Computed values

[hybrid DFT (HSE06)] WMoO6 (R3): theoretical least direct gap = 3.59 eV
[DFT (PBEsol)] HfZr2Pd2 (P4/nmm): bulk modulus = 140 GPa
[DFT (r2SCAN)] pyrite-type PtBi2: bulk modulus = 92 GPa
[DFT (r2SCAN)] ZrIr2Zn (Cmcm), (110) slab: work function = 4.78 eV
[r2SCAN+rVV10] Bi4Mg3Te9 (C2/m), (20-3) slab: surface energy = 0.41 J/m2
[DFT (r2SCAN)] Hf10Ta6C15 (Im-3m), neutral C vacancy: energy of a vacancy of the most electronegative element = 1.61 eV, change of the net moment by a vacancy = 0.00 μB
[r2SCAN+rVV10] NaLiTe (Pnma): volume = 24.1 Å³/atom; vs experiment: volume = 25.07 Å³/atom (diffraction)
[r2SCAN+rVV10] ScSbO4 (P2_12_12): formation energy = -2.61 eV/atom
[r2SCAN+rVV10] K2AlICl4 (Pbcm), (110) surface (remark: about 0.8 eV more on a face of like energy): semilocal ionisation energy = 5.16 eV, semilocal electron affinity = 1.41 eV
[r2SCAN+U+rVV10] Li2Mo3F20 (P-3): net magnetic moment = 0.00 μB/atom
[DFT (r2SCAN)] Hf12Os9Ag5 (Cmmm): formation energy = -0.50 eV/atom
[DFT (r2SCAN)] Ni2B (Cmce), (100) surface, no spin: surface energy = 2.46 J/m2